DFT results

| compound | space group | system | method | remark | result | expt. |
|---|---|---|---|---|---|---|
| beta-tin-type InSb | I-4m2 | (100) surface, 17.4 Å film | LDA | - | specific surface energy 0.56 J/m² | - |
| CsCl-type GdAg | - | - | PET-OMat-S (machine-learned potential) | - | mean atomic volume 25.0 Å^3/atom | volume = 24.11 Å³/atom (diffraction) |
| monoclinic SnSi4C3Ge2 | Cm, no. 8 | Ga atom occupying a Si lattice site (Ga_{Si}) (site 4 of 4), 1 in 12 | PBE+D3(BJ) | doubtful: it includes the strain energy of another functional's geometry | substitutional energy 0.19 eV | - |
| triclinic ordered Al0.5In0.5Se | P1, no. 1 | - | r²SCAN+D3(BJ) | - | theoretical VBM–CBM gap 1.85 eV | - |
| rhombohedral InGaSeTe | R3m, no. 160 | two-dimensional crystal, 3 layers | PBEsol | - | electron band mass 0.13 m₀ | - |
| hexagonal Ti2NBr | P-6m2, no. 187 | O atom occupying a N lattice site (O_{N}), under -1% of biaxial strain in the (0001) plane (on the ordered crystal's own axes), 1 in 9 | PBEsol | - | substitutional energy -1.57 eV | - |
| CsCaBr3 | P63/mmc | - | r²SCAN+D3(BJ) | doubtful: it includes the strain energy of another functional's geometry | E_form -2.41 eV/atom | - |
| Ru2PAs | Pmn21 | (010) surface, 5.6 Å film | WC | - | N(E) within ~0.2 eV of E_F 1.107 states/eV per atom | - |